GdAg₆Zn (Fm3̄m, cubic)
functional: r²SCAN
net magnetic moment μ: 0.00 Bohr magnetons per atom

La(OH)₃·H₂O (Cm, monoclinic)
functional: r2SCAN+D4
ρ_calc: 3.60 g/cc
energy relative to the most stable decomposition products: 66 meV atom⁻¹

NbCoBe₄ (P6̄m2, hexagonal)
functional: r²SCAN
ρ_calc: 5.17 g/cc
E_coh: 4.59 eV atom⁻¹
DOS at the Fermi level: 0.48 per eV per atom

LiZn2AlTe4 (I-42m)
functional: r2SCAN+rVV10
ΔE_f: -0.67 eV atom⁻¹

Li₇Ni₂As₃ (P3m1, trigonal)
functional: r²SCAN
net magnetic moment μ: 0.00 Bohr magnetons per atom

RbLa(O₂)₂ (I4̄2d, tetragonal)
functional: HSE
calculated band gap: 5.32 eV

Ba4Rh5Zn3 (Amm2)
functional: r²SCAN
atomic volume: 21.3 Å³ per atom

Fe₂VO₅ (Cmc2₁, orthorhombic)
functional: r2SCAN+U
ρ_calc: 4.48 g/cc
energy relative to the most stable decomposition products: 45 meV atom⁻¹

RbAuI₂ (C2/c, monoclinic)
functional: r2SCAN+rVV10
ΔE_f: -0.84 eV atom⁻¹

α′-AlH₃
functional: r²SCAN
H₂ release energy: 0.17 eV per molecule
first-stage gravimetric H₂ release capacity: 10.08 %

Tl2MnPdF6 (P4/mmm)
functional: r2SCAN+U fit to orders, Monte Carlo
T_N (fit to magnetic configurations): 507 K

Gd₂Ge₂WSiO₁₂ (C2, monoclinic)
functional: r2SCAN+U
ρ_calc: 6.83 g/cc

LiF·2H₂O (P4₁2₁2, tetragonal)
functional: r2SCAN+rVV10
atomic volume: 8.6 Å³ per atom

MgF₂ (R3̄, rhombohedral)
functional: r2SCAN+U
net magnetic moment μ: 0.00 Bohr magnetons per atom

Ba₂NiUO₆ (Fm3̄m, cubic), element: Ni
functional: PBEsol, harmonic
softest optical mode frequency at q = 0 in GGA-PBEsol (negative if unstable): 65 cm-1
ω_max(Γ) (PBEsol, no NAC): 697 cm-1
lowest phonon frequency at cell-doubling q-points (PBEsol, negative if imaginary): 65 cm-1
largest imaginary phonon frequency from PBEsol (shown as negative, 0 if none): 0 cm-1
maximum phonon frequency (PBEsol): 697 cm-1
average phonon wavenumber in GGA-PBEsol: 266 cm-1
experimental value: highest zone-centre phonon 743 cm⁻¹ (powder, Raman)

MgGaSbTe (P3m1)
functional: r2SCAN+rVV10
net magnetic moment μ: 0.00 Bohr magnetons per atom

AgHg₂GaSe₄ (I4̄2m, tetragonal)
functional: r2SCAN+rVV10
atomic volume: 26.7 Å³ per atom

NaAu₃Ga (Pmn2₁, orthorhombic), ISPIN = 1
functional: r²SCAN
ρ_calc: 10.75 g/cc
E_coh: 3.10 eV atom⁻¹
DOS at the Fermi level: 0.25 per eV per atom

Rb₃Sc₃Sn₂Se₁₀ (C2/m, monoclinic)
functional: r2SCAN+rVV10
net magnetic moment μ: 0.00 Bohr magnetons per atom

PbSnO₂ (Pc, monoclinic)
functional: DD-r2SCANH with spin-orbit coupling
calculated band gap: 2.55 eV

Y₃Rh₈B₈ (C222, orthorhombic)
functional: GGA-PBE
ΔE_f: -0.55 eV atom⁻¹

CrVO4-type TiPO₄ (Cmcm, orthorhombic)
functional: r2SCAN+U
ρ_calc: 3.50 g/cc
energy relative to the most stable decomposition products: -46 meV atom⁻¹

La₂Ga₂VO₇Br (P4bm, tetragonal)
functional: r2SCAN+U
ΔE_f: -2.65 eV atom⁻¹

LiLaP2 (P21/m)
functional: r²SCAN
atomic volume: 20.6 Å³ per atom